Calculated properties

At the DFT (LDA) level, InGaN2 (space group P-3m1) shows a volume of 13 Å³ per atom.
According to r2SCAN+D3(BJ), BiLuOS2 (space group #129) has a volume of 21 Å³ per atom.
At the DFT (LDA) level, AuNCO (space group Pm) (remark: doubtful: it relaxed to a cell whose proportions differ from the given one's by over 8%) shows a volume of 13 Å³ per atom.
According to PET-MAD-S 1.6+D3(BJ) (machine-learned potential), BiS3Sb2ScTe3 (space group #6) has a volume of 29 Å³ per atom.
At the DFT (PBEsol) level, Hf2Cu6C (space group Fm-3m) shows a volume of 13 Å³ per atom.
At the PET-OMAD-S (machine-learned potential) level, alpha-Zn2V2O7 (space group C2/c) (at 3 GPa) shows a volume of 13 Å³ per atom. Experimentally, Zn2V2O7 (C2/m) at ambient pressure has a volume of 12.71 Å³/atom (diffraction).
At the DFT (r2SCAN) level, BaBiCaF (space group #129) shows a volume of 31 Å³ per atom.
At the HSEsol level, La2NiSb (space group Pnma) (-1% uniaxial strain along [001]) shows a volume of 27 Å³ per atom.
According to r2SCAN+rVV10, β-N4Si3 has a volume of 10 Å³ per atom. Experimentally, N4Si3 (P63/m) has a volume of 10.42 Å³/atom (diffraction).
According to r2SCAN+D3(BJ), HBr phase III (space group Cmc21) (+2.4% biaxial strain in the (001) plane) (remark: doubtful) has a volume of 23 Å³ per atom. In the lab, unstrained HBr (Cmc21) shows a volume of 23.36 Å³/atom (diffraction).
According to DFT (r2SCAN), AgNiSn8 (space group #21) has a volume of 24 Å³ per atom.
At the DFT (PBEsol) level, O8Sr3V2 (space group #5) (+1.6% biaxial strain in the (001) plane) shows a volume of 14 Å³ per atom. Experiment gives unstrained O8Sr3V2 (R-3m) a volume of 14.10 Å³/atom (diffraction).
According to DFT (r2SCAN), AlAs3Ga4Sb2 (space group #44) (at 0.5 GPa) has a volume of 25 Å³ per atom.
According to DFT (r2SCAN), LiNaTa2S6 (space group Amm2) has a volume of 30 Å³ per atom.
According to BEEF-vdW, Co2Ga2Ir2NiZn (space group #99) has a volume of 13 Å³ per atom.
According to PET-OMAD-S (machine-learned potential), Al2B5N4P3 (space group #44) has a volume of 10 Å³ per atom.